Simulation summary

With DFT-PBEsol, we obtain for Al2 Ba1 O6 Zr1 (space group R32) (pressure: 2 GPa) a softest optical mode frequency at q = 0 (negative if unstable) of -234.0 cm⁻¹.

Calculations on Co1 Fe2 Ni1 (space group P3m1) with DFT-PBE yield a formation enthalpy of 0.06 eV/atom.

Calculations on ordered Hf0.5Ti0.5SSe (space group C2) with GLLB-SC yield a hole conductivity effective mass (directional harmonic mean) of 1.085 m_e.

With DFT (r2SCAN), we obtain for MnFePt6 (space group P4/mmm) a volume per atom of 14.9 A^3/atom.

Calculations on cubic rubidium selenide (pressure: 1 GPa) with DFT (r2SCAN) yield a volume per atom of 41.1 A^3/atom. Experimentally, Rb2Se (Fm-3m) at ambient pressure has a volume of 42.97 Å³/atom (diffraction).

With DFT-PBEsol, we obtain for ordered In0.5Ga0.5P0.5Sb0.5 (space group P3m1) a volume per atom of 27.0 A^3/atom.

Calculations on Cu1 Ge1 O2 (space group P4/nmm) with DFT (LDA) yield a volume per atom of 13.2 A^3/atom.

With DFT-PBEsol, we obtain for ordered YSc1.5Ga0.5N3 (space group P3m1) a volume per atom of 11.9 A^3/atom.